We ran DFT (PBE) on PtNiSi2 (0 1 0) (Pmn21, #31) (16.2 Å thick film) and found that its work function φ is 4.9 eV.

We ran PET-OMat-S+D3(BJ) (machine-learned potential) on a neutral Br vacancy in CsKPdBr4 (Pmmm) (28-atom cell, from the pure elements) and found that its ΔEf is 2.4 eV.

When B1 indium monoselenide (1 1 0) (8.4 Å thick film) is calculated with r2SCAN meta-GGA, the mean density of states in a window of roughly ±0.2 eV centred on EF is 0.177 states/eV per atom.

When Hg(Zn) in B2 YZn (Pm-3m, #221) (sublattice concentration 1/16) is calculated with MACE-MPA-0 (machine-learned potential), the substitution energy E_sub is -0.2 eV.

We ran r2SCAN meta-GGA on neutral P(i) in ordered Al0.75In0.25P (P-43m, #215) (32-site supercell, all Δμ = 0 relative to the elemental phases) (remark: doubtful: it includes the strain energy of another functional's geometry) and found that its ΔEf is 3.7 eV.

We ran r2SCAN meta-GGA on CaAu2Cd (1 1 0) (Fm-3m, #225) (7.3 Å thick film) and found that its specific surface energy is 0.7 J m⁻².

Experimentally, LaErO3 (Pnma) has an ordered moment of 6.34 μB (for Er, 1.5 K). We ran r2SCAN meta-GGA on LaErO3 (P3m1) and found that its mean density of states in a window of roughly ±0.2 eV centred on EF is 1.115 states/eV per atom, its DOS spin polarization near EF is -100 % and its largest atomic spin magnetic moment is 2.929 Bohr magnetons.

In experiments on CsCl (Pm-3m), the shear modulus is 10 GPa (cubic, 293 K, polycrystal average from single-crystal data), the Young's modulus is 25 GPa (cubic, polycrystal, 293 K), the C11 is 36.4 GPa (cubic, 298 K), the C12 is 8.93 GPa (CsCl type, single crystal, 286 K, adiabatic), the C44 is 8.17 GPa (CsCl type, single crystal, 286 K, adiabatic) and the Poisson's ratio is 0.265 (CsCl type, 286 K, Hill average from single-crystal constants, ultrasonic pulse). When alpha-cesium chloride is calculated with DFT (PBEsol), the Hill-averaged shear modulus GH is 10.85 GPa, the Hill-averaged Young's modulus is 27.25 GPa, the elastic stiffness coefficient c11 is 37.63 GPa, the elastic stiffness coefficient c12 is 9.02 GPa, the elastic stiffness coefficient c44 is 9.01 GPa and the Voigt-Reuss-Hill Poisson ratio ν_VRH is 0.255.

When SiC (phase not stated) is measured, the ionisation energy is 6.5 eV (approximate value). When a sheet of SiC (P-6m2) (1 layer) is calculated with PBE0@PBE, the E_vac − E_VBM is 5.8 eV.

When Ge (Fd-3m) is measured, the volume is 22.63 Å³/atom (diffraction). We ran r2SCAN meta-GGA on hexagonal-diamond germanium and found that its atomic volume is 23 Å³ per atom.

We ran HSE06 hybrid DFT on B3 beryllium telluride (1 1 0) (6.0 Å thick film) and found that its EA is 4.1 eV.

We ran optB86b-vdW on GeBi2Sb2Te7 (P3m1, #156) and found that its computed max. energy gap near EF is 0.275 eV and its computed occupied-unoccupied gap is 0.275 eV.

When ZnSiSb2 (P3m1, #156) is calculated with DFT-LDA, the atomic volume is 27 Å³ per atom.

When CsCrP2Te7 (C2, #5) is calculated with PW91, the magnetic moment is 0.3 μB/atom.

We ran DFT (PBE) on the (100) surface of In5As3Sb2 (Imm2) (4.5 Å film) and found that its specific surface energy is 0.3 J m⁻².

When a (110) thin film of TlAs (slab thickness of about 9 Å) is calculated with DFT (PBE), the lattice parameter a is 4.484 angstrom, the b-axis lattice constant is 6.341 angstrom, the mean nearest-neighbor separation is 2.719 angstrom and the height difference Δz between the highest and lowest atoms is 7.310 angstrom.